Simulation summary

Within r2SCAN meta-GGA, an atomically thin sheet of W2SSe3 (remark: doubtful) is found to have an ionization energy of 5.31 eV.
Mn3Fe3Sn2 (space group P-6m2) (-3% biaxial strain in the (0001) plane) was studied in r2SCAN meta-GGA, where its density of states within about 0.2 eV of the Fermi energy equals 0.716 states/eV per atom, its spin polarization near E_F equals -41.94 % and its largest local spin magnetic moment μ_spin equals 2.803 μB.
hcp Lu (at 6 GPa) was studied in RPBE, where its V/N equals 27.2 Å3/atom. In experiments on Lu (P63/mmc) at ambient pressure, the volume is 29.69 Å³/atom (diffraction).
α-WSnO4 (+1% biaxial strain in the (100) plane) was studied in PET-OMAD-S (machine-learned potential), where its strain energy per atom equals 1.362 meV atom⁻¹ and its average in-plane stress (σ_xx + σ_yy)/2 (tensile > 0) equals 1.620 GPa.
GeSi7C8 (space group P3m1) was studied in DFT (PBEsol) (remark: doubtful: it includes the strain energy of another functional's geometry), where its enthalpy of formation equals -0.15 eV per atom.
Os2GaP (space group P2_1) was studied in DFT (PBEsol) (remark: doubtful: the gap is so narrow that the bands may be inverted), where its CBM effective mass equals 1.51 mₑ.
antifluorite Li2O (+3.6% biaxial strain in the (110) plane) was studied in PET-MAD-S 1.6 (machine-learned potential), where its minimum optical phonon frequency ω_min at the Γ point (imaginary modes negative) equals 363.5 cm⁻¹.
Within DFT (PBEsol), HfZr3O8 (space group Pmm2) (-2% biaxial strain in the (001) plane) is found to have a lattice parameter along the a axis of 3.507 Å, a lattice parameter b of 7.012 Å, a lattice constant c of 5.214 Å, a density of 7.512 g/cm^3, an average nearest-neighbor distance of 2.051 Å and a shortest O nearest-neighbour distance of 2.042 Å.
Li2InAlS4 (space group I-4) was studied in PET-MAD-S 1.6 (machine-learned potential), where its bulk modulus B_0 equals 44 GPa.
PtNi3GeSi3 (space group Pm) was studied in MACE-MPA-0 (machine-learned potential), where its enthalpy of formation equals -0.49 eV per atom.
ZrPtSe4 (space group P2/m) (+3% uniaxial strain along [100]) was studied in PBE+D3(BJ), where its longest center-to-vertex distance in the Zr coordination polyhedron equals 2.687 Å and its strain averaged over the two transverse directions equals -0.443 %.
Within DFT (PBE), Ga2NP (space group P3m1) is found to have a V/N of 16.1 Å3/atom.
Ga3AlP4 (space group Amm2) (at 1.5 GPa) was studied in GFN1-xTB (tight binding), where its V/N equals 21.8 Å3/atom.
YRe2SiC (space group Cmcm) (+1.5% uniaxial strain along [001]) was studied in DFT (PBEsol), where its density of states within about 0.2 eV of the Fermi energy equals 0.472 states/eV per atom, its strain energy per atom equals 2.422 meV atom⁻¹ and its longitudinal stress in uniaxial tension (+) or compression (−) equals 3.490 GPa.
Within r2SCAN+rVV10, cubic ZrO2 (space group Fm-3m) (at 6 GPa) is found to have a CBM effective mass of 0.81 mₑ.
Within DFT (PBE), TiO2 (space group P42/nmc) (on the lattice of HfO2) (remark: without LO-TO splitting) is found to have a highest optical phonon frequency at Γ of 563 cm⁻¹. Measurements on unstrained TiO2 (P42/mnm) find a highest zone-centre phonon of 828 cm⁻¹ (300 K, polarised Raman).
Na2YAuCl6 (space group Fm-3m) was studied in DFT (PBE), where its density equals 2.999 g/cm^3, its average nearest-neighbor distance equals 2.855 Å, its lattice parameter along the a axis equals 10.64 Å and its mean Na-site bond distance (CN = 12) equals 3.764 Å.
Within MACE-MPA-0 (machine-learned potential), KBaSnNbO6 (space group F-43m) is found to have a bulk modulus B_0 of 138 GPa.
fcc Pd (at 3 GPa) was studied in PBE+SOC, where its density of states within about 0.2 eV of the Fermi energy equals 2.085 states/eV per atom and its average v_F equals 2.865 10⁵ m/s.
PtAg3 (space group Pm-3m) was studied in r2SCAN meta-GGA, where its V/N equals 16.7 Å3/atom.
Within WC, zinc-blende GaAs (space group F-43m) is found to have a theoretical smallest direct gap of 0.351 eV. As measured, it has a band gap of 1.43 eV (bulk).
Within DFT-LDA, vacancy-ordered double perovskite Cs2ZrI6 (-0.8% biaxial strain in the (001) plane) is found to have a V/N of 39.6 Å3/atom.
Within RPBE, HfTaN2 (space group P-6m2) is found to have a theoretical band gap E_g of 0.00 eV.
Within DFT (PBE), Ga5AlAs6 (space group Cm) (+1.5% biaxial strain in the (001) plane, other dimensions held) is found to have an average nearest-neighbor distance of 2.507 Å, a shortest Al nearest-neighbour distance of 2.495 Å and a longest center-to-vertex distance in the Al coordination polyhedron of 2.513 Å.
TaNbN (space group P3m1) was studied in DFT (PBEsol), where its V/N equals 13.3 Å3/atom.
Within vdW-DF-C09, ZrNb7N8 (space group Pmmm) is found to have a density of states within about 0.4 eV of the Fermi energy of 0.465 states/eV per atom.
LiMnVF6 (space group P4_2nm) (-1.5% biaxial strain in the (110) plane) was studied in DFT (PBEsol), where its net spin moment equals 0.78 Bohr magnetons per atom.
GeC (space group P-6m2) was studied in PBEsol+D3(BJ), where its theoretical band gap E_g equals 0.00 eV.
Within WC, hcp Ir (space group P6_3/mmc) (+3% biaxial strain in the (11-20) plane) is found to have a density of states within about 0.2 eV of the Fermi energy of 1.308 states/eV per atom.
Within GFN1-xTB (tight binding), InB3N2As2 (space group P3m1) is found to have a V/N of 12.5 Å3/atom.
Within SCAN, Ni2In-type Co2Ge (at 5 GPa) is found to have a density of states within about 0.2 eV of the Fermi energy of 0.833 states/eV per atom.
GeSi2 (space group C2/m) (-1.5% biaxial strain in the (001) plane) was studied in DFT (PBEsol), where its longest center-to-vertex distance in the Ge coordination polyhedron equals 2.436 Å and its lattice strain perpendicular to the (001) planes equals 0.992 %.